With HSE06, we obtain for SrCuBSe₃ (P2₁) (remark: without LO-TO splitting) a highest Γ-point phonon frequency of 748 cm^-1. Calculations on CsLu₄Ga₃Hf₂O₁₅ (P3) with r²SCANh (remark: without LO-TO splitting) yield a highest Γ-point phonon frequency of 691 cm^-1. With r²SCANh, we obtain for SiC (silicon carbide) (P6₂22) (remark: without LO-TO splitting) a highest Γ-point phonon frequency of 870 cm^-1. Experimentally, SiC (3-layer polytype, F-43m) has a highest zone-centre phonon of 795 cm⁻¹ (Raman). With r²SCANh, we obtain for PbTi₃O₇ (P2₁/m) (remark: without LO-TO splitting) a highest Γ-point phonon frequency of 842 cm^-1. Calculations on Sc₃O₄F (Cmcm) with r2SCAN (remark: without LO-TO splitting) yield a highest Γ-point phonon frequency of 738 cm^-1. Calculations on MgAl₄HfN₆ (Cm) with r2SCAN (remark: without LO-TO splitting) yield a highest Γ-point phonon frequency of 765 cm^-1. Calculations on NaMg₄V₃O₁₂ (I4̄2d) with r2SCAN (remark: without LO-TO splitting) yield a highest Γ-point phonon frequency of 917 cm^-1. Calculations on BaGa₂O₄ (barium gallate) (P3̄1m) with r²SCANh (remark: without LO-TO splitting) yield a highest Γ-point phonon frequency of 876 cm^-1.